tetragonal ZrBeB [I41md, no. 109] was studied in r2SCAN, where its magnetic moment per atom equals 0.00 μB/atom.
Within r2SCAN, LuAu2In [Fm-3m] is found to have a V/N of 20.2 Å³ per atom. In the lab, it shows a volume of 19.84 Å³/atom (diffraction).
Within HSE06, rhombohedral K4HgAs2 [R-3m, no. 166] is found to have a calculated band-gap energy of 1.36 eV.
cubic MgPtGe [F-43m, no. 216] (wavelength: 532, thickness: 10) was studied in PBEsol, from the optical spectrum, where its free-carrier plasma energy equals 7.09 eV.
Within PBE, for the best-conducting or the mean polarisation, cubic NiGaSi [F-43m, no. 216] (wavelength: 532, thickness: 10) is found to have a lowest plasmon energy (best-conducting or mean polarization) of 16.48 eV.
cubic CoAl2 [Fm-3m, no. 225] was studied in PBEsol, where its Allen–Dynes logarithmic average frequency equals 20.1 meV, its London penetration depth λ_L in the clean limit equals 36 nm, its ξ_0 (clean limit) equals 2845 nm, its electron–phonon coupling constant times mean square phonon energy equals 222 meV² and its depairing current density J_d of the defect-free crystal equals 3 MA/cm².
Within r2SCAN, rhombohedral HfNF [R-3m, no. 166] is found to have a high-frequency dielectric constant of 5.09.
Within r2SCAN+D4, ZnGaSe2 [P3m1] is found to have an electron DOS mass of 0.16 m_0, a smallest splitting between the lowest and next conduction bands near the conduction band minimum of 1.04 eV, a m*_e along the lightest axis of 0.15 m_0, a largest principal value of the conduction-band effective mass tensor of 0.24 m_0, an interband spacing to the next-higher band at the electron band edge of 1.14 eV and a valence-band DOS effective mass of 1.32 m_0.
Within PBEsol, LiMg2Ga2 [R-3m] is found to have a magnetic moment per atom of 0.00 μB/atom.
Within optB86b-vdW, Ti2NS2I [P21/m] is found to have a magnetic moment per atom of 0.00 μB/atom.
Within PBEsol, Reuss's bound at 300 K, tetragonal YRu2P2 [I4/mmm, no. 139] is found to have a PBEsol Reuss bulk modulus K_R at 300 K of 170.6 GPa.
Within r2SCAN, hexagonal Li3RhPd2 [P-6m2, no. 187] is found to have a calculated band-gap energy of 0.00 eV.
monoclinic KB2F7 [C2, no. 5] was studied in r2SCAN+rVV10, where its V/N equals 13.5 Å³ per atom.
Within r2SCAN+rVV10, Nb4C2PBr2 [R3m] is found to have a ħω_p (largest principal component) of 4.58 eV and a difference between the maximum and minimum plasma frequencies of 3.64 eV.
rhombohedral Cs3Mn2GeCl9 [R3m, no. 160] was studied in r2SCAN+rVV10, where its largest site-resolved magnetic moment equals 4.41 Bohr magnetons, its saturation magnetization equals 0.00 T and its lowest energy among non-FM spin configurations, referenced to FM equals -19 meV per magnetic atom.
orthorhombic Ba3GeS5 [Pnma, no. 62] was studied in r2SCAN+rVV10, where its V/N equals 27.4 Å³ per atom. In experiments on it, the volume is 27.49 Å³/atom (296 K, diffraction).